Calculated properties

| compound | symmetry | theory | result | measured |
|---|---|---|---|---|
| Si | Pbam | r2SCAN+rVV10 | cell volume per atom 20.3 Å³/atom | Si (Fd-3m): volume 20.02 Å³/atom (298 K, diffraction) |
| brannerite-type V2ZnO6 | - | r2SCAN+U | heat of formation -2.20 eV/atom | - |